Compound & Space group & Case & Functional & Remark & Result & measured \\
\hline
Ru2CoPtAl4 & Cmmm, no. 65 & neutral vacancy on the Co sublattice, 32-atom simulation cell & BEEF-vdW & - & density of states within about 0.4 eV of the Fermi energy 0.460 states/eV per atom; total spin moment ms of the cell 0.001 μ_B; maximum local spin moment 0.001 μ_B & - \\
ordered LaP0.2As0.8 & Immm, no. 71 & (010) surface, 12.2 Å thin film & HISS & doubtful: this k-mesh is coarse for a metal & E_vac − E_CBM 3.8 eV & - \\
TaNb2W2Mo & Cmmm, no. 65 & (010) surface, 11.4 Å thin film & r2SCAN+SOC & - & density of states within about 0.2 eV of the Fermi energy 0.778 states/eV per atom & - \\
InAl4AsSb4 & R3m, no. 160 & neutral antisite Al on the As sublattice, 70-atom simulation cell & PBEsol0 & - & maximum local spin moment 0.122 μ_B & - \\
ScInMnMoO6 & R3 & - & rSCAN & doubtful: it includes the strain energy of another functional's geometry & formation energy from the elements -2.4 eV/atom & - \\
Nb3Rh & Pm-3n, no. 223 & As dopant on a Rh site, 1/8 substitution & DFT (PBEsol) & - & substitution energy -0.5 eV & - \\
γ-nickel orthosilicate & - & - & DFT (PBEsol) & - & G_Hill 91.05 GPa; Young's modulus E in the Hill approximation 240.4 GPa; C11 360.6 GPa; C12 154.2 GPa; C44 83.74 GPa; maximum local spin moment 1.552 μ_B & shear modulus = 106 GPa (spinel, single crystal, 298 K), C11 = 366 GPa (single crystal, 293 K, Brillouin spectroscopy), C12 = 155 GPa (single crystal, 293 K, Brillouin spectroscopy), C44 = 106 GPa (spinel, single crystal, 298 K); Ni2SiO4 (Pnma): ordered moment = 2.08 μB (for Ni, the larger of two sites' moments, at 2 K, by neutron diffraction, on a powder) \\
strontium stannate (SrSnO3) & Imma, no. 74 & Mo dopant on a Sn site, 1/8 substitution & DFT (r2SCAN) & doubtful: two programs disagree under PBEsol & maximum local spin moment 1.230 μ_B & - \\
Hf4IrAu & P4/mmm, no. 123 & - & r2SCAN+D3(BJ) & - & density of states within about 0.2 eV of the Fermi energy 0.492 states/eV per atom & - \\
In2GaAl2N5 & I-4m2, no. 119 & - & DFT (r2SCAN) & - & lattice parameter a 3.273 angstrom; c-axis lattice parameter 23.34 angstrom & - \\
Rb5AuO2Te & P4/mmm & - & DFT (PBEsol) & - & bulk modulus K 22 GPa & - \\
Mg3ZnSn2O8 & Imm2, no. 44 & neutral Sn self-interstitial, 28-atom simulation cell & DFT (PBEsol) & - & calculated widest DOS gap near the Fermi level EF 0.825 eV; calculated energy gap between occupied and unoccupied states 0.825 eV & - \\
RbLi2F3 & I4/mmm & (100) surface, 3.9 Å film & r2SCAN+D3(BJ)-ATM & - & surface energy γ 0.6 J m⁻² & - \\
MnP-type IrSi & Pnma & (110) surface, 7.0 Å film & DFT (PBEsol) & - & E_vac − EF 4.9 eV & IrSi (Pnma): work function = 5.08 eV (photoemission in UHV) \\
TiCoSn & Pnma, no. 62 & - & DFT (LDA) & doubtful: it includes the strain energy of another functional's geometry & formation energy from the elements -0.4 eV/atom & - \\
Au2ZnGa2 & P63/mmc & Cd substituting for Au, 1 in 12 & optB88-vdW & - & density of states within about 0.4 eV of the Fermi energy 0.353 states/eV per atom & - \\
Sr2RhZn & R3m, no. 160 & (11-20) surface, 8.6 Å thin film & HSE12s & doubtful: it includes the strain energy of another functional's geometry & surface energy γ 0.6 J m⁻² & - \\
ordered Nb2W0.5Mo2.5 & P4/mmm, no. 123 & (110) surface, 4.5 Å thin film & r2SCAN+SOC & - & E_vac − EF 4.4 eV & - \\
RbK2TlCl4 & P2/m & Se substituting for Cl (next to 3 K, 1 Rb and 2 Tl), 1 in 16 & r2SCAN+rVV10 & doubtful: it includes the strain energy of another functional's geometry & substitution energy 3.1 eV & - \\
Hf2CN4 & P-3m1, no. 164 & (10-11) surface, 11.3 Å thin film & DFT (r2SCAN) & - & ionization potential (IP) 5.7 eV & - \\
Cr7NiMo8B8 & Cm, no. 8 & - & DFT (PBEsol) & - & formation energy from the elements -0.3 eV/atom & - \\
RbSbO2 & C2/c & (001) surface, 7.0 Å film & HSE12s+SOC & - & calculated minimum direct energy gap 3.495 eV & - \\
Hf3S2SeTe3 & P31m, no. 157 & neutral vacancy on the Te sublattice, 27-atom host supercell, chemical potentials taken from the elemental phases & r2SCAN+D3(BJ) & - & formation enthalpy 3.0 eV & - \\
L12 TaRh3 & Pm-3m & Sr substituting for Ta, 1 in 8 & PET-OMat-S (machine-learned potential) & - & substitution energy 3.2 eV & - \\